BeSe [R3m] | r2SCAN meta-GGA | volumetric mass density: 4.24 g/cm^3 | ΔE vs. competing phases: 6 meV/atom | cohesive energy: 4.10 eV/atom; vs experiment: BeSe (F-43m): cohesive energy 725 kJ/mol, or 3.76 eV per atom (heats of formation); BeSe (sphalerite, F-43m): density 4.315 g/cm³
Al$_6$Mn [Cmcm] | r2SCAN meta-GGA | V/N: 15.2 Å3/atom
ErPt [Pm-3m] | r2SCAN meta-GGA (remark: 4f moments left out) | net magnetic moment μ: 0.00 Bohr magnetons per atom
HfTaMoTl [I4/mmm] | DFT (PBEsol) | V/N: 20.3 Å3/atom
ordered Hg$_{0.75}$Cd$_{0.25}$S [I$\bar{4}$2m] | r2SCAN+rVV10 | G: 14 GPa | Young's modulus: 38 GPa
Na3AlTe3 [Pnma] | r2SCAN+rVV10 | G: 13 GPa | Young's modulus: 33 GPa
Ru$_2$FrP$_2$ [P4/nmm] | r2SCAN meta-GGA | volumetric mass density: 6.85 g/cm^3 | ΔE vs. competing phases: 354 meV/atom | N(E$_F$): 0.44 per eV per atom
ordered Ga$_{1.875}$Al$_{0.125}$Sn$_{0.875}$Si$_{0.125}$O$_5$ [Pm] | r2SCANh | V/N: 11.5 Å3/atom
Ti$_2$CaO$_4$ [Cmcm] | HSE06 hybrid DFT | calculated smallest direct gap: 2.02 eV | volumetric mass density: 4.33 g/cm^3 | ΔE vs. competing phases: -43 meV/atom
NbLa$_6$O$_{12}$ [R$\bar{3}$] | r2SCAN meta-GGA (remark: with most of the surface rearranged) | mean specific surface energy of the Wulff polyhedron: 0.54 J m-2 | surface area fraction of the dominant form on the equilibrium crystal shape: 84 % | Wulff shape flatness: 1 | elongation of the crystal's equilibrium form: 1.31 | ECS sphericity: 0.83 | nanoparticle formation energy (size 5 nm): -3.407 eV/atom
ordered Mg$_{0.125}$Cd$_{0.875}$Te$_{0.0625}$S$_{0.9375}$ [P4/mmm] | r2SCAN meta-GGA | G: 39 GPa | Young's modulus: 99 GPa
perovskite YLaO$_3$, site: Y | an estimate of Ce³⁺'s light (PBEsol ΔSCF and a learned potential's force constants, scaled to measurement) | estimated Ce³⁺ 5d→4f emission energy: 2.41 eV
WTa$_2$B$_2$ [Pmmn] | r2SCAN meta-GGA | heat of formation: -0.71 eV/atom
Cs$_3$P$_7$ [Cm] | r2SCAN meta-GGA | heat of formation: -0.52 eV/atom
Au$_5$K$_2$Cs$_6$Br$_3$ [P4/mmm] | r2SCAN+rVV10 | volumetric mass density: 6.15 g/cm^3 | ΔE vs. competing phases: 14 meV/atom | cohesive energy: 2.83 eV/atom
Al$_4$Sb$_2$Te$_3$ [Imm2] | r2SCAN+D4 | volumetric mass density: 4.38 g/cm^3 | ΔE vs. competing phases: 9 meV/atom
In$_6$PtPd$_4$Ni$_{13}$N$_4$ [P4/mmm] | r2SCAN meta-GGA | heat of formation: -0.20 eV/atom
Al$_5$Mn$_2$ [Cmcm] | r2SCAN meta-GGA | volumetric mass density: 3.96 g/cm^3 | ΔE vs. competing phases: 38 meV/atom | cohesive energy: 3.70 eV/atom | N(E$_F$): 0.38 per eV per atom
Sc$_{10}$C$_5$Sb$_4$HF [P$\bar{3}$m1] | r2SCAN meta-GGA | elongation of the crystal's equilibrium form: 1 | Wulff shape flatness: 5.64 | surface area fraction of the dominant form on the equilibrium crystal shape: 76 % | mean specific surface energy of the Wulff polyhedron: 0.43 J m-2
In$_2$Ag$_2$SiS$_6$ [Cc] | the study of doping limits (r2SCAN+rVV10, against HSE06's band edges) | n-type doping limit below the CBM: 0.26 eV
CaGe$_2$O$_5$ [Pbca] | r2SCAN meta-GGA (remark: with most of the surface rearranged) | mean specific surface energy of the Wulff polyhedron: 0.77 J m-2 | surface area fraction of the dominant form on the equilibrium crystal shape: 43 % | elongation of the crystal's equilibrium form: 1.01 | ECS sphericity: 0.84 | nanoparticle formation energy (size 5 nm): -2.124 eV/atom
Pt$_7$Te [Fm$\bar{3}$m] | r2SCAN+rVV10 | volumetric mass density: 19.49 g/cm^3 | ΔE vs. competing phases: 166 meV/atom | cohesive energy: 5.60 eV/atom | N(E$_F$): 1.37 per eV per atom
AlRuFeV [P4/nmm] | r2SCAN meta-GGA | bulk modulus: 246 GPa
ordered Ba$_{0.25}$Sr$_{0.75}$Cu$_3$O$_4$ [Immm] | HSE06 hybrid DFT | calculated electronic band gap: 2.77 eV